Computed values

Within MACE-MPA-0 (machine-learned potential), Ni7Al2Pb2 (space group P-6m2) (remark: without LO-TO splitting) is found to have a highest-frequency Γ mode without LO–TO splitting of 308 cm^-1.
MgCoV2O7 (space group No. 5) was studied in PBE+U, where its volume per atom equals 14.0 A^3/atom.
Within r²SCAN+D3(BJ), cesium hexafluorosilicate (space group No. 225) is found to have a volume per atom of 19.1 A^3/atom. Experiment gives it a volume of 19.52 Å³/atom (diffraction).
ordered ZrS1.4Se0.6 (space group No. 156) was studied in r²SCAN+D3(BJ) (remark: doubtful: the gap is so narrow that the bands may be inverted), where its effective mass of electrons equals 0.54 m₀.